First-principles data

According to DFT-r2SCAN, monoclinic Cl2 F1 Tb1 in C2/c (remark: 4f levels left out) has a calculated logarithmic volume derivative of the minimum direct bandgap of -0.04 eV and an inverse volume compressibility of 60.1 GPa.

According to r2SCAN+rVV10, monoclinic Be1 Cd1 Te2 in Cm has a calculated logarithmic volume derivative of the minimum direct bandgap of -3.37 eV and an inverse volume compressibility of 50.1 GPa.

According to r2SCAN+rVV10, rhombohedral silicon monophosphide (SiP) in R3m has a calculated logarithmic volume derivative of the minimum direct bandgap of 2.08 eV and an inverse volume compressibility of 27.2 GPa.

At the r2SCAN+U level, triclinic Mn5 Nb1 O24 P6 in P1 shows a calculated logarithmic volume derivative of the minimum direct bandgap of -0.56 eV, a volume dependence of the magnetic moment, ∂ln m/∂ln V of 0.13 and an inverse volume compressibility of 110 GPa.

At the r2SCAN+rVV10 level, monoclinic As1 Ge1 Se1 in C2/m shows a calculated logarithmic volume derivative of the minimum direct bandgap of 0.67 eV and an inverse volume compressibility of 23.7 GPa.

According to DFT-r2SCAN, Sr2MnHfS5 in Cmc21 has a calculated logarithmic volume derivative of the minimum direct bandgap of 4.60 eV, a volume dependence of the magnetic moment, ∂ln m/∂ln V of 0.12 and an inverse volume compressibility of 41.7 GPa.

According to r2SCAN+rVV10, hexagonal lead(II) telluride (PbTe) in P63/mmc has a calculated logarithmic volume derivative of the minimum direct bandgap of 2.10 eV and an inverse volume compressibility of 42.8 GPa. In experiments on PbTe (Fm-3m), the bulk modulus is 41.1 GPa (303 K).

At the r2SCAN+rVV10 level, monoclinic C8H24Cl2N2O in C2/c shows a calculated logarithmic volume derivative of the minimum direct bandgap of -3.24 eV and an inverse volume compressibility of 14.0 GPa.

According to DFT-r2SCAN, monoclinic F8 Lu2 Ra1 in C2/m has a calculated logarithmic volume derivative of the minimum direct bandgap of -1.68 eV and an inverse volume compressibility of 95.0 GPa.

According to r2SCAN+rVV10, rhombohedral Be1 Te2 Zn1 in R3m has a calculated logarithmic volume derivative of the minimum direct bandgap of -3.20 eV and an inverse volume compressibility of 55.9 GPa.

At the r2SCAN+rVV10 level, orthorhombic diholmium tritelluride (Ho2Te3) in Fddd (remark: 4f levels left out) shows a calculated logarithmic volume derivative of the minimum direct bandgap of 4.95 eV and an inverse volume compressibility of 37.0 GPa.

According to DFT-r2SCAN, La3BiO3 in C2/m has a calculated logarithmic volume derivative of the minimum direct bandgap of -1.20 eV and an inverse volume compressibility of 81.4 GPa.

According to r2SCAN+rVV10, orthorhombic In1 Sb1 Se3 in Pnma has a calculated logarithmic volume derivative of the minimum direct bandgap of 1.93 eV and an inverse volume compressibility of 28.2 GPa.

At the DFT-r2SCAN level, monoclinic niobium dioxide fluoride (NbO2F) in Cc shows a calculated logarithmic volume derivative of the minimum direct bandgap of -6.09 eV and an inverse volume compressibility of 15.9 GPa. Experiment gives NbO2F (alloy, Pm-3m) a bulk modulus of 24.8 GPa (synchrotron X-ray diffraction in a diamond anvil cell).